First-principles data

| compound | space group | system | expt. | theory | remark | result |
|---|---|---|---|---|---|---|
| Ag6Si2O7 | P2/c | +1.5% uniaxial strain along [010] | - | GGA-PBEsol | - | median optical transition energy E$_{med}$ 4.533 eV; strain energy E$_{s}$ 0.499 meV per atom; uniaxial stress σ (positive in tension) 0.987 GPa |
| NiCu$_{7}$ | I4/mmm | - | - | r²SCAN | - | D(E) averaged from about 0.2 eV below to about 0.2 eV above E$_{F}$ 0.369 states/eV per atom; Voigt–Reuss–Hill shear modulus 62.10 GPa; Young's modulus (Voigt–Reuss–Hill average) 166.2 GPa; elastic constant C$_{11}$ 215.7 GPa; elastic constant C$_{12}$ 144.7 GPa; elastic constant C$_{13}$ 152.6 GPa |
| Rh$_{2}$MnGa | Fm-3m | - | - | LAK | - | D(E) averaged from about 0.2 eV below to about 0.2 eV above E$_{F}$ 0.498 states/eV per atom; mean Fermi velocity ⟨v$_{F}$⟩ 3.815 10⁵ m/s; spin polarization near the Fermi level 54.30 %; largest local magnetic moment (spin contribution) 3.822 μ_B |
| Mn$_{4}$FePtNi$_{4}$ | P4mm | - | - | OFR2 | doubtful: it includes the strain energy of another functional's geometry | formation energy -0.08 eV per atom |
| Ag$_{4}$BaAs$_{2}$ | R-3m | - | - | SevenNet-l3i5 (machine-learned potential) | - | lowest zone-centre optic mode frequency (negative when imaginary) 10.34 cm-1 |
| Ta$_{2}$WGe$_{2}$ | P4/mbm | - | - | PET-OMat-S (machine-learned potential) | - | volume per atom 16.4 Å³/atom |
| ZrTa$_{2}$Mo$_{2}$C$_{5}$ | C2/m | - | - | GGA-PBEsol | - | D(E) averaged from about 0.2 eV below to about 0.2 eV above E$_{F}$ 0.267 states/eV per atom |
| GaAlBi2 | Pmm2 | -1.5% biaxial strain in the (001) plane | - | GGA-PBEsol | - | calculated VBM–CBM gap 0.00 eV |
| Pb$_{2}$Mg$_{2}$S$_{3}$Se | R3m | - | - | GGA-PBEsol | - | volume per atom 22.2 Å³/atom |
| YPd$_{2}$Bi | P4/mmm | P4/mmm atomic arrangement with 33% mixed pairs | - | r²SCAN | doubtful | D(E) averaged from about 0.4 eV below to about 0.4 eV above E$_{F}$ 0.497 states/eV per atom |
| Nb$_{2}$Ru$_{3}$IrCo$_{2}$ | Pmm2 | at 5 GPa | - | r²SCAN | - | largest Ir–ligand distance in the first coordination shell 2.747 Å; volumetric strain -1.679 % |
| NbMoTi$_{2}$O$_{8}$ | C222 | - | - | PET-OMat-S (machine-learned potential) | - | volume per atom 12.9 Å³/atom |
| Pd$_{2}$Fe$_{3}$Co$_{2}$ | Imm2 | - | - | HLE17 | - | magnetic moment per atom 1.82 μ_B/atom |
| Sc$_{2}$AsS | R-3m | - | - | r²SCAN | - | mass per unit volume 4.273 g/cm3; mean distance to the closest neighbouring atom 2.672 Å; unit-cell edge length a 3.783 Å; c-axis length 18.52 Å; average distance from the As site to its 6 nearest neighbors 2.679 Å |
| Y6Ga2N | Fm-3m | - | - | MACE-MPA-0 (machine-learned potential) | - | incompressibility 66 GPa |
| Sr$_{5}$Ag | P4/mmm | - | - | PET-MAD-S 1.6 (machine-learned potential) | - | elastic constant C$_{44}$ 10.98 GPa; ν$_{H}$ 0.217; longitudinal sound velocity v$_{l}$ (polycrystalline) 2.901 km/s; shear sound speed (polycrystalline) 1.744 km/s; Debye temperature from elastic wave velocities 159.8 K |
| TaCo | P4/nmm | - | - | HSE | - | magnetic moment per atom 0.73 μ_B/atom |
| Hf$_{2}$Nb$_{2}$C$_{3}$ | C2/m | - | - | PET-MAD-S 1.6 (machine-learned potential) | - | lowest zone-centre optic mode frequency (negative when imaginary) 130.0 cm-1 |
| AgC$_{2}$N$_{3}$ | Pnma | under biaxial strain of +1.2% in the (100) plane | unstrained AgC2N3 (Pnma): volume = 14.53 Å³/atom (diffraction) | GGA-PBEsol | - | volume per atom 15.2 Å³/atom |
| NbRh4Al | F-43m | - | - | MS-PBEl | - | volume per atom 15.2 Å³/atom |
| VMoN$_{2}$ | P-6m2 | - | - | r²SCAN | - | Debye temperature from elastic wave velocities 862.5 K |
| Ir$_{3}$Ge$_{4}$ | R-3m | - | - | optPBE-vdW | - | D(E) averaged from about 0.2 eV below to about 0.2 eV above E$_{F}$ 0.400 states/eV per atom |
| fluorite-type PtAl$_{2}$ | - | - | - | DFT-LDA | - | D(E) averaged from about 0.2 eV below to about 0.2 eV above E$_{F}$ 0.390 states/eV per atom; mean Fermi velocity ⟨v$_{F}$⟩ 10.06 10⁵ m/s |
| Sc$_{6}$Zn$_{6}$In$_{2}$Sn | C2/m | - | - | r²SCAN | - | formation energy -0.48 eV per atom |
| In$_{2}$AlGa$_{3}$Se$_{6}$ | P-1 | P-1 atomic arrangement with 20% mixed pairs | - | rev-vdW-DF2 | - | formation energy -0.53 eV per atom |
| ZnInGaO$_{4}$ | Imma | - | ZnInGaO4 (R-3m): band gap = 3.5 eV (single crystal) | evGW0@r²SCAN | - | calculated lowest direct bandgap 3.588 eV |
| C$_{14}$H$_{18}$Br$_{2}$At$_{2}$N$_{2}$ | P-1 | +1.5% uniaxial strain parallel to [100] | - | GAM | - | calculated lowest direct bandgap 2.306 eV |
| AsOF | Cc | under biaxial strain of +3% in the (100) plane | - | PBEsol+D3(BJ) | - | average electron effective mass 0.86 m0 |
| RhCoAl | Fmmm | - | - | SevenNet-0 (machine-learned potential) | doubtful: it relaxed to a cell whose proportions differ from the given one's by over 8% | formation energy -0.18 eV per atom |
| PdCu$_{2}$Zn$_{2}$ | R-3m | - | - | HSE03 | - | volume per atom 13.4 Å³/atom |
| Pd2Sn3 | P63/mmc | -1.5% biaxial strain in the (10-10) plane | - | r²SCAN | - | volume per atom 21.3 Å³/atom |
| WMoS$_{3}$Se | - | 2D sheet, +2% in-plane uniaxial strain perpendicular to the shortest lattice vector | - | HSE | - | calculated lowest direct bandgap 2.048 eV; strain energy E$_{s}$ 5.008 meV per atom; uniaxial stress as force per unit width (positive for tension) 2.685 N/m |